DFT results

Task: estimate the LDA result for titanium orthosilicate (TiSiO₄) (Cmmm, no. 65) (same cell size and shape as SnSiO₄).
Answer: calculated lowest direct band-gap energy E_dir 0.897 eV

Q: What does PBE+D3(BJ) give for Cu₂AsBr (P3m1, no. 156) (uniaxial [112̄0] strain of +1.5%)?
A: The electronic density of states near the Fermi level (within about 0.2 eV) is 0.344 states/eV per atom, the avg. Fermi velocity v_F is 5.118 10⁵ m/s, the strain energy is 0.399 meV atom⁻¹ and the applied uniaxial stress (σ > 0 for tension) is 0.325 GPa.

Q: What does EAM (force field) give for WTi (P2₁/m, no. 11) (+1% equibiaxial strain in (001))?
A: The strain energy is 3.497 meV atom⁻¹ and the half-trace of the in-plane stress tensor (compression negative) is 3.255 GPa.

Task: estimate the GGA-PBEsol result for dicesium telluride (Cs₂Te) (P6₃/mmc, no. 194).
Answer: atomic volume 46.0 Å³/atom

Q: What does GGA-PBE give for AlCuMn₂ (Pmmm, no. 47) (remark: doubtful: it includes the strain energy of another functional's geometry)?
A: The heat of formation is -0.02 eV per atom.

Q: What does GGA-PBEsol give for Cr₂Ti₂MoN₅ (R3m, no. 160) (same cell size and shape as ZrTi₂Cr₂N₅)?
A: The net spin moment is 0.47 μB/atom.

Q: What does BLYP give for HfSn₃F₁₀ (Pmmm, no. 47)?
A: The m_h* (harmonic average over directions) is 2.132 mₑ.

Task: estimate the LDA result for Ga₂CS (R3m, no. 160).
Answer: wavenumber of the lowest-lying optical phonon at the Brillouin zone centre (negative if imaginary) 99.78 1/cm

Q: What does GGA-PBEsol give for Mn₂LaSi₂ (I4/mmm, no. 139)?
A: The electronic density of states near the Fermi level (within about 0.2 eV) is 0.625 states/eV per atom, the spin polarization around the Fermi energy is -15.14 % and the highest spin moment of any atom is 1.859 Bohr magnetons.
In experiments on it, the ordered moment is 2.4 μB (for Mn, 2 K, neutron diffraction).

Q: What does GGA-PBE give for barium dioxide (BaO₂) (Pnma, no. 62) (at 3 GPa) (remark: doubtful)?
A: The CBM effective mass is 1.94 mₑ.

Task: estimate the PET-OMat-S (machine-learned potential) result for WHfO₅ (Pmm2, no. 25).
Answer: wavenumber of the lowest-lying optical phonon at the Brillouin zone centre (negative if imaginary) 19.18 1/cm

Q: What does CHGNet 0.3.0 (machine-learned potential) give for MnIn₂F₄ (I4/mmm, no. 139)?
A: The atomic volume is 17.7 Å³/atom.

Task: estimate the GGA-PBE result for Cu₃Te₂Se (P6̄m2, no. 187) (remark: doubtful: it includes the strain energy of another functional's geometry).
Answer: heat of formation 0.02 eV per atom

Q: What does PET-OMat-S (machine-learned potential) give for SrBaMg4Sb4 (P2/m)?
A: The atomic volume is 32.0 Å³/atom.

Task: estimate the SevenNet-l3i5 (machine-learned potential) result for CoMnB₈ (P2/m, no. 10).
Answer: Hill-averaged shear modulus G_H 114.2 GPa, Hill-averaged Young's modulus 288.8 GPa, ν (Hill average) 0.264, longitudinal sound velocity v_l (polycrystalline) 8.845 km s⁻¹, polycrystalline transverse sound velocity 5.005 km s⁻¹ and θ_D^el 854.4 K

Task: estimate the SevenNet-l3i5 (machine-learned potential) result for Ni₂MnO₄ (Fd3̄m, no. 227) (remark: not the ground state).
Answer: wavenumber of the lowest-lying optical phonon at the Brillouin zone centre (negative if imaginary) 130.3 1/cm